Formula & Symmetry & System & Method & Remark & Result & observed \\
\hline
MgZn3O4 & Amm2 & (010) surface, 7.8 Å film & GGA-PBEsol & doubtful: the gap is so narrow that the bands may be crossed or inverted & calculated minimum direct band gap 0.086 eV & Mg0.25Zn0.75O (alloy, wurtzite, P63mc): band gap 3.8 eV (film, 300 K, optical absorption) \\
ZnSc$_{2}$O$_{4}$ & Fd-3m & - & r2SCAN+D3(BJ) & - & maximum phonon frequency at Γ (simulation cell) 640.0 cm-1; isotropic Poisson ratio (VRH) 0.294; longitudinal sound speed in the polycrystalline material 7.890 km s⁻¹; polycrystalline shear wave velocity 4.260 km s⁻¹; Debye characteristic temperature from elastic data 622.6 K & - \\
(110)-oriented sphalerite zinc telluride surface & - & thickness t = 8.7 Å & CHGNet 0.3.0 (machine-learned potential) & - & surface formation energy 0.09 J/m² & surface energy 0.56 J/m² ((110) face, fracture energy, fracture experiments) \\
Y2CdZrO6 & P21/c & - & MACE-MPA-0 (machine-learned potential) & - & polycrystalline shear modulus in the Voigt-Reuss-Hill approximation 48.89 GPa; polycrystalline Young's modulus (Hill) 127.9 GPa & - \\